{"formula": "Zr6NbZn", "sg": "Fmmm", "xc": "r²SCAN", "mean Bader basin volume (Zr) [Å³]": 20.5, "mean Bader basin volume (Nb) [Å³]": 26.1, "mean Bader basin volume (Zn) [Å³]": 21.2}
{"formula": "YSi (yttrium monosilicide)", "sg": "Pnma, #62", "xc": "r²SCAN", "elastic constant (C11) [GPa]": 169, "elastic constant (C12) [GPa]": 63.5, "elastic constant (C13) [GPa]": 47.7, "elastic constant (C22) [GPa]": 186, "elastic constant (C23) [GPa]": 35.0, "elastic constant (C33) [GPa]": 194}
{"formula": "Pt2Pd7Sr3", "sg": "R-3m, #166", "xc": "r²SCAN", "interband ε2 (0.5 eV)": 41, "interband ε2 (0.75 eV)": 38, "interband ε2 (1 eV)": 41, "interband ε2 (1.25 eV)": 40, "interband ε2 (1.5 eV)": 26, "interband ε2 (2 eV)": 21}
{"formula": "InCoSr3O6", "sg": "R-3c, #167", "xc": "r2SCAN+U", "electron mass (in the ab plane) [m_e]": 14, "electron mass (along c) [m_e]": 9.3}
{"formula": "Ga6PdCa", "sg": "P4/mmm, #123", "xc": "r²SCAN", "electrons per atom (filled shells, Pd 4d)": 9.2, "band centre from the Fermi level (filled shells, Pd 4d) [eV]": -4.05, "electrons per atom (filled shells, Ga 4s)": 1.1, "band centre from the Fermi level (filled shells, Ga 4s) [eV]": -6.83, "electrons per atom (filled shells, Ga 4p)": 2.2, "band centre from the Fermi level (filled shells, Ga 4p) [eV]": -3.64}
{"formula": "Sn2Pt9Co", "sg": "P4/mmm, #123", "xc": "r²SCAN", "states at the Fermi level [per eV per atom]": 0.59}
{"formula": "Ga2ZnSr4", "sg": "I4/mmm, #139", "xc": "r²SCAN", "nearest neighbours (Sr–Ga) [Å]": 3.36, "nearest neighbours (Sr–Zn) [Å]": 3.36}
{"formula": "TaFeB2", "sg": "Pnma", "xc": "r²SCAN", "states at the Fermi level per eV per atom of its element (Ta 5d)": 0.23, "states at the Fermi level per eV per atom of its element (Fe 3d)": 0.38, "states at the Fermi level per eV per atom of its element (B 2p)": 0.047}
{"formula": "Al2MgI8", "sg": "C2/m, #12", "xc": "r2SCAN+rVV10", "energy above hull [meV/atom]": 7, "cohesive energy [eV/atom]": 2.77, "density [g/cm³]": 4.19, "formation energy with spin-orbit coupling [eV/atom]": -0.854}
{"formula": "Ag3IrLa4", "sg": "P4/mmm, #123", "xc": "r²SCAN", "density [g/cm³]": 8.40}
{"formula": "SrBa2Ge2", "sg": "C2/c, #15", "xc": "r²SCAN", "mean Bader basin volume (Ba) [Å³]": 34.8, "mean Bader basin volume (Sr) [Å³]": 24.1, "mean Bader basin volume (Ge) [Å³]": 46.3}
{"formula": "AmS2Cl2", "sg": "C2/m, #12", "xc": "r2SCAN+rVV10", "formation energy [eV per atom]": -1.52}
{"formula": "type-d potassium copper fluoride", "xc": "r²SCAN", "volume [Å³ per atom]": 13.3, "measured": "KCuF3 (I4/mcm): volume = 13.48 Å³/atom (diffraction)"}
{"formula": "Ti6CoRh5", "sg": "Cmmm", "xc": "r²SCAN", "states at the Fermi level per eV per atom of its element (Ti 3d)": 1.30, "states at the Fermi level per eV per atom of its element (Co 3d)": 0.30, "states at the Fermi level per eV per atom of its element (Rh 4d)": 0.66}
{"formula": "Ga5CuIrLa", "sg": "Imm2, #44", "xc": "r²SCAN", "nearest neighbours (Cu–Ga) [Å]": 2.32, "nearest neighbours (Ir–Ga) [Å]": 2.41, "nearest neighbours (La–Cu) [Å]": 3.21}
{"formula": "RbPbPS4", "sg": "P212121", "xc": "r2SCAN+rVV10", "elastic constant (C11) [GPa]": 24.6, "elastic constant (C12) [GPa]": 9.0, "elastic constant (C13) [GPa]": 19.0, "elastic constant (C22) [GPa]": 47.0, "elastic constant (C23) [GPa]": 10.1, "elastic constant (C33) [GPa]": 37.8}